Be4HgS5 [I-4m2, tetragonal] / hybrid DFT (HSE06) / computed band gap 3.10 eV
GaRuV [I4mm, tetragonal] / AM05 / ρλ perpendicular to the c-axis 14.23 10⁻¹⁶ Ω m² / c-axis resistivity–mean free path product 20.74 10⁻¹⁶ Ω m²
ScHfN2 [R-3m] / GAM / mean atomic volume 11.7 Å3/atom
Cd2AgCuBa2S5 [Cm, monoclinic], +2.25% biaxial strain in the (001) plane / hybrid DFT (HSE06) (remark: without LO-TO splitting) / top zone-centre optical mode 300 cm-1
Ir10MoTa [C2/m, monoclinic] / DFT (PBEsol) / lowest zone-center optical phonon frequency (negative if imaginary) 99.32 cm-1
VTiSiC3 [P3m1] / PET-OMat-S (machine-learned potential) (remark: without LO-TO splitting) / top zone-centre optical mode 763 cm-1
GaVTa [Imma, orthorhombic], +1% biaxial strain in the (100) plane / optB88-vdW / DOS near E_F (about ±0.2 eV) 0.759 states/eV per atom
NbRuCuAl [F-43m] / PET-OMAD-S (machine-learned potential) / incompressibility 180 GPa
hafnon (hafnium silicate), +2% biaxial strain in the (110) plane, other dimensions held / SevenNet-l3i5 (machine-learned potential) (remark: without LO-TO splitting) / top zone-centre optical mode 911 cm-1; vs expt.: unstrained HfSiO4 (I41/amd): highest zone-centre phonon 1018 cm⁻¹ (Raman spectroscopy)
Sn2PAs [R3m] / r²SCAN+D3(BJ) (remark: doubtful: it includes the strain energy of another functional's geometry) / ΔE_f 0.02 eV/atom
SnGeBi2Se5 [R3m, rhombohedral] / r²SCAN+rVV10 / density ρ 6.651 g cm⁻³ / average nearest-neighbour interatomic distance 2.805 Å / cell length a 4.071 Å / c lattice constant 52.42 Å / average distance from the Se site to its first coordination shell 2.984 Å
lutetium niobate (LuNbO4) [C2/m, monoclinic] / DFT (PBEsol) / static dielectric constant κ 38.5; vs expt.: LuNbO4 (C2/c): static permittivity 17.4 (ceramic, microwave frequency (GHz))
Zn3Mg2S4Te [R3m, rhombohedral], +1.5% biaxial strain in the (0001) plane, other dimensions held / r²SCAN+rVV10+SOC / computed minimum vertical band gap 0.409 eV
IrCaSi3 [I4mm, tetragonal] / DFT (r2SCAN) / mean atomic volume 17.3 Å3/atom
pilsenite (Bi4Te3) [R-3m], at 1.5 GPa / HSE06+D3(BJ) / mean atomic volume 31.6 Å3/atom; vs expt.: Bi4Te3 (R-3m) at ambient pressure: volume 34.22 Å³/atom (diffraction)
NaSnIrH6 [P3m1] / PET-MAD-S 1.6 (machine-learned potential) / ΔE_f -0.09 eV/atom
ZnNiAs [P4/nmm, tetragonal] / DFT (PBEsol) / ρλ perpendicular to the c-axis 11.15 10⁻¹⁶ Ω m² / c-axis resistivity–mean free path product 11.93 10⁻¹⁶ Ω m² / Poisson's ratio (Voigt–Reuss–Hill average) 0.323 / longitudinal wave speed c_L in a polycrystal 4.842 km s⁻¹ / speed of sound (shear waves, polycrystal) 2.476 km s⁻¹ / Debye temperature (elastic) 341.9 K
Ca8SeSTe6 [Pmm2, orthorhombic] / DFT (r2SCAN) / electron band mass 0.53 m₀
WHfS2Te2 [P3m1, trigonal] / DFT (LDA) / computed band gap 0.00 eV
AlInSc2N4 [P4mm, tetragonal] / PET-OMAD-S+D3(BJ) (machine-learned potential) (remark: without LO-TO splitting) / top zone-centre optical mode 757 cm-1
cubic Laves phase Cr2Ta / DFT (r2SCAN) / cell length a 6.894 Å / density ρ 11.55 g cm⁻³ / average nearest-neighbour interatomic distance 2.577 Å / min. Ta–1NN distance 2.858 Å / longest Ta bond length in the first coordination shell 2.985 Å; vs expt.: a = 6.947 Å (MgCu2 type); Cr2Ta (phase not stated): density 11.23 g/cm³ (X-ray density)
ZnCuBa2Ge2 [P-6m2, hexagonal], on the lattice of Ba2CuZnSn2 / DFT (r2SCAN) (remark: doubtful) / c-axis Drude plasma frequency 0.341 eV / c-axis resistivity–mean free path product 1219 10⁻¹⁶ Ω m²
lithium gallate (LiGaO2) [I-42d, tetragonal] / DFT (PBEsol) / lowest zone-center optical phonon frequency (negative if imaginary) 204.2 cm-1 / one-third of the trace of the high-frequency dielectric tensor 3.382 / polarization-averaged long-wavelength refractive index 1.839 / birefringence (n_e − n_o) 0.051; vs expt.: LiGaO2 (Pna21): electronic permittivity 3.03 (along a, by spectroscopic ellipsometry), refractive index 1.7654 (at 589 nm, greatest principal value)
AlTi3C2N2 [P3m1, trigonal] / DFT (PBEsol) / lowest zone-center optical phonon frequency (negative if imaginary) 198.6 cm-1 / ρ_ab (phonon-limited, 300 K) 37.13 uOhm cm / phonon-induced electrical resistivity in the c direction at 300 K 16.23 uOhm cm / electron-phonon interaction constant lambda 0.287 / electron mean free path λ (300 K) 7.767 nm
PtSnO4 [P2/m, monoclinic] / DFT (PBEsol) / speed of sound (shear waves, polycrystal) 3.147 km s⁻¹ / Debye temperature (elastic) 464.3 K
IrMgSb [F-43m, cubic] / hybrid DFT (HSE06) / ΔE_f -0.47 eV/atom
Ga2MgSiN4 [I-42m, tetragonal], +3% biaxial strain in the (001) plane / evGW@r²SCAN / computed band gap 4.58 eV
Sr3BaS4 [P4/mmm] / hybrid DFT (HSE06) / density ρ 3.785 g cm⁻³ / average nearest-neighbour interatomic distance 3.016 Å / cell length a 4.347 Å / c lattice constant 12.27 Å / mean Ba-site bond distance (CN = 6) 3.099 Å
Co3IrGeSi3 [R3] / r²SCAN+rVV10 / mean atomic volume 11.6 Å3/atom
InScMg2 [P4/mmm, tetragonal] / rVV10 / DOS near E_F (about ±0.2 eV) 0.601 states/eV per atom / Fermi velocity averaged over the Fermi surface 5.347 10⁵ m/s
Sr2OI2 [Ibam, orthorhombic] / r²SCAN+D4 / computed minimum vertical band gap 4.000 eV
TiNa2K2Te4 [C222, orthorhombic], -2% biaxial strain in the (100) plane / DFT (LDA) / computed band gap 1.14 eV